formula	space group	case	functional	remark	result	measured
CaPbF4	R-3m	-2% biaxial strain in the (0001) plane	DFT (PBEsol)	without LO-TO splitting	top zone-centre optical mode 322 cm⁻¹	-
Nd4NiIn	F-43m	-	DFT (PBE)	-	E_form -0.30 eV per atom	-
4H-silicon carbide	-	-2.4% uniaxial strain along [0001]	Tersoff (force field)	without LO-TO splitting	top zone-centre optical mode 1018 cm⁻¹	unstrained SiC (3-layer polytype, F-43m): highest zone-centre phonon 795 cm⁻¹ (Raman)
tungsten disulfide	-	isolated sheet, +3% biaxial strain in its plane	DFT (PBEsol)	-	workfunction 5.71 eV	-
Nb2Se3	P21/m	-1.5% biaxial strain in the (001) plane, other dimensions held	DFT (PBE)	-	mean density of states in a window of roughly ±0.2 eV centred on EF 0.458 states/eV per atom; energy difference ΔE with respect to the unstrained lattice 5.374 meV per atom; half-trace of the in-plane stress tensor (compression negative) -2.696 GPa	-
In4Se3S	-	isolated sheet, +2% biaxial strain in its plane	DFT (PBE)	-	energy difference ΔE with respect to the unstrained lattice 5.347 meV per atom; average in-plane stress σ2D (+ tensile, − compressive) 1.188 N/m	-
Ru9Rh	P-6m2	-1% biaxial strain in the (0001) plane	GFN1-xTB (tight binding)	-	energy difference ΔE with respect to the unstrained lattice 4.358 meV per atom; half-trace of the in-plane stress tensor (compression negative) -4.999 GPa	-
La3Ti2N3O4	I-4m2	at 12 GPa	DFT (LDA)	-	mh* (harmonic average over directions) 0.532 m_0	-
Ba2HfReO6	P4/mmm	-	PET-OMat-S (machine-learned potential)	-	volume 14.1 Å³/atom	-
Sn5SiC6	P31m	-	DFT (PBEsol)	-	volume 14.8 Å³/atom	-
FeCoPd	P3m1	-	EAM (force field)	-	elastic tensor component C44 47.02 GPa; ν_VRH 0.356; aggregate compressional wave velocity VP 4.943 km/s; isotropic aggregate VS 2.339 km/s; elastic Debye temperature θD 335.9 K	-
lutetium niobate	P2_1	-	DFT (PBE)	-	calculated Eg 2.80 eV	-
Ag4Cl3Br	P4/mmm	-	DFT (PBEsol)	-	volume 19.2 Å³/atom	-
SrMgTi2O6	P4mm	-	DFT (PBEsol)	-	low-frequency dielectric constant 24.5	-
Cd6ZnSTe6	Cm	-	HSE06@PBE	-	calculated minimum direct band gap 1.410 eV	-
hafnium nitride	P6_3/mmc	-	DFT (PBE)	doubtful	average vF 5.241 10⁵ m/s	-
wurtzite aluminum antimonide	-	-3% biaxial strain in the (0001) plane	PET-OMAD-S (machine-learned potential)	-	energy difference ΔE with respect to the unstrained lattice 18.54 meV per atom; half-trace of the in-plane stress tensor (compression negative) -3.625 GPa	-
AuGaOTe	R3m	at 2 GPa	AM05	-	mean density of states in a window of roughly ±0.2 eV centred on EF 0.274 states/eV per atom	-
HfTi2Nb2N5	R3m	-3% uniaxial strain along [11-20]	SevenNet-0 (machine-learned potential)	-	volume 10.6 Å³/atom	-
gallium nitride	P6_3/mmc	-	hybrid DFT (HSE06)	-	calculated Eg 2.33 eV	GaN (P63mc): band gap 3.4 eV (bulk)
W2MoO9	P-3m1	+0.8% uniaxial strain along [0001]	DFT (PBEsol)	-	energy difference ΔE with respect to the unstrained lattice 0.441 meV per atom; uniaxial tensile stress (negative in compression) 1.488 GPa	-
Cu3In2AlO6	C2/m	-	SevenNet-0 (machine-learned potential)	-	bulk modulus K 136 GPa	-
Ge2ZrHfO6	P4/mmm	-	HSE06@PBE	-	calculated minimum direct band gap 2.757 eV	-
hcp cobalt	-	at 20 GPa	PET-OMat-S (machine-learned potential)	without LO-TO splitting	top zone-centre optical mode 381 cm⁻¹	-